DFT results

Within GGA-PBE, ordered Mg0.75Zn0.25O in Pm-3m, No. 221 ([110] axis strained uniaxially by -0.5%) (remark: without LO-TO splitting) is found to have a maximum zone-center phonon frequency (no LO-TO splitting) of 510 1/cm.
LiIO3 in P63 (+1% uniaxial strain along [0001]) was studied in GGA-PBEsol (remark: without LO-TO splitting), where its maximum zone-center phonon frequency (no LO-TO splitting) equals 778 1/cm. Experimentally, unstrained LiIO3 (P63) has a highest zone-centre phonon of 848 cm⁻¹ (single crystal, E1 polar mode, Raman).
CuAu-ordered InGaP2 in P-4m2 was studied in GGA-PBE (remark: without LO-TO splitting), where its maximum zone-center phonon frequency (no LO-TO splitting) equals 326 1/cm. When InGaP2 (alloy, F-43m) is measured, the highest zone-centre phonon is 372 cm⁻¹ (infrared transmission).
anti-NiAs-type niobium nitride was studied in PET-MAD-S 1.6 (machine-learned potential) (remark: without LO-TO splitting), where its maximum zone-center phonon frequency (no LO-TO splitting) equals 663 1/cm.